compound	space group	case	measured	functional	remark	result
orthorhombic intermetallic CoCuSn2	Pmn21, orthorhombic	-	-	PBEsol	-	density of states within about 0.2 eV of the Fermi level 0.506 states/eV per atom
α-beryllium monoxide	-	biaxial ε∥ = +2.4%, (10-10) plane	unstrained BeO (P63mc): band gap = 10.6 eV	HSE06	-	calculated band gap 8.98 eV
trigonal iridium cobalt silicide IrCo2Si6	P-3m1, trigonal	-	-	PBEsol	-	density of states within about 0.2 eV of the Fermi level 0.330 states/eV per atom
rhombohedral ordered AgTa0.5Nb0.5O3	R-3, rhombohedral	-	-	HSE06	-	calculated smallest direct gap 2.949 eV
orthorhombic hafnium zirconium nitride HfZr2N3	Immm, orthorhombic	-	-	revTPSS	-	density of states within about 0.2 eV of the Fermi level 0.321 states/eV per atom
tetragonal strontium hafnium ruthenium oxide Sr2HfRuO6	I4/m, tetragonal	under uniaxial strain of +2.4% in the [100] direction	-	PBEsol	-	volume 12.8 Å³ per atom
orthorhombic WNbCP	Pmma, orthorhombic	-	-	PET-MAD-S 1.6 (machine-learned potential)	-	bulk modulus 221 GPa
tetragonal ordered CsSn0.5Ge0.5Cl3	P4/mmm, tetragonal	pressurized to 8 GPa	-	PBEsol	-	volume 25.5 Å³ per atom
Ge	P43212	+1.5% uniaxial strain along [110], other dimensions held	-	PBE	-	energy relative to the unstrained cell 1.684 meV/atom; uniaxial stress, positive in tension 1.656 GPa
MoSSe	-	two-dimensional crystal, uniaxial strain of +1% in the sheet plane, transverse to the shortest primitive vector	-	PBEsol	doubtful	ionization potential 6.07 eV
orthorhombic ZrSi3O8	Cmmm, orthorhombic	-	-	PBEsol	-	shear modulus (Hill average) 152.1 GPa; Young's modulus (Hill average) 381.8 GPa; Poisson's ratio (Hill average) 0.255; longitudinal speed of sound in a polycrystal 9.976 km/s; transverse speed of sound in a polycrystal 5.722 km/s
trigonal yttrium lanthanum aluminum oxide YLaAl2O6	P-3m1, trigonal	-	-	LDA	-	volume 12.2 Å³ per atom
rhombohedral thulium iron carbide Tm2Fe17C3	R-3m, rhombohedral	-	-	PBE	-	volume 12.0 Å³ per atom
tetragonal sodium aluminum silicide NaAlSi	P4/nmm, tetragonal	biaxial ε∥ = -0.5%, (110) plane	-	PBE	-	density of states within about 0.2 eV of the Fermi level 0.136 states/eV per atom; energy relative to the unstrained cell 0.328 meV/atom; mean in-plane stress, positive in tension -0.354 GPa
fluorite-type nickel disilicide	-	biaxial ε∥ = +0.75%, (001) plane	unstrained NiSi2 (Fm-3m): volume = 13.17 Å³/atom (diffraction)	MACE-MPA-0 (machine-learned potential)	-	volume 13.5 Å³ per atom
Na2Ag2SeTe	P4mm	-	-	revPBE	doubtful: it includes the strain energy of another functional's geometry	formation energy -0.51 eV per atom
B2 ruthenium monoaluminide	-	(111)-plane biaxial strain: +1%, cell clamped out of plane	-	PET-MAD-S 1.6 (machine-learned potential)	without LO-TO splitting	highest zone-center phonon frequency 317 cm⁻¹
Pb5S2Se2Te	R-3m	-	-	PW91	doubtful: it includes the strain energy of another functional's geometry	formation energy -0.59 eV per atom
WMoS2Se2	P3m1	+1% biaxial strain in the (0001) plane, other dimensions held	-	GLLB-SC	-	hole mass (harmonic mean over directions) 0.737 m_e
tetragonal TiHf2SiO8	I-4m2, tetragonal	-	-	PBEsol	-	calculated smallest direct gap 3.758 eV
Ni2Zn2SbAs	P4mm	-	-	r2SCAN	doubtful: it includes the strain energy of another functional's geometry	formation energy -0.07 eV per atom
MoTe2	-	sheet, +2.4% uniaxial strain along a shortest lattice vector	-	PBEsol	-	ionization potential 4.98 eV
CuIn5Se8	F-43m	-	-	PBEsol	-	formation energy -0.46 eV per atom
diamond cubic elemental silicon	Fd-3m, cubic	-	band gap = 1.1 eV (bulk)	LDA	-	calculated band gap 0.52 eV
tetragonal ordered Hf0.25Zr0.75SiS	I4mm, tetragonal	-	-	r2SCAN	-	formation energy -1.34 eV per atom
orthorhombic barium iron arsenide Ba2FeAs2	Ibam, orthorhombic	-	-	PBE	-	largest spin moment on one atom 2.890 μB
tetragonal Hg3S2Te	I-4m2, tetragonal	-	-	PBE	-	formation energy -0.13 eV per atom
trigonal ordered In0.75Ga0.25Se0.5S0.5	P3m1, trigonal	biaxial ε∥ = +1.5%, (0001) plane	-	PBE+D3(BJ)	-	mean electron effective mass 0.14 electron masses
hexagonal niobium nitride Nb5N6	P63/mcm, hexagonal	biaxial ε∥ = +1%, (11-20) plane	-	r2SCAN	doubtful	density of states within about 0.4 eV of the Fermi level 0.286 states/eV per atom
cubic stannic sulfide	Fd-3m, cubic	+2% axial strain along [110] at fixed cross-section	-	r2SCAN	-	mean distance to the nearest neighbour 2.579 Å; shortest distance from S to its first shell of neighbours 2.579 Å; longest distance from S to its first shell of neighbours 2.596 Å
TiO2	Fd-3m	-1.2% biaxial strain in the (001) plane	unstrained TiO2 (anatase, I41/amd): band gap = 3.2 eV	PBE+U	-	calculated band gap 3.52 eV
monoclinic ordered PtPdGe0.5Si0.5	Cm, monoclinic	-	-	rev-vdW-DF2	doubtful: it includes the strain energy of another functional's geometry	formation energy -0.45 eV per atom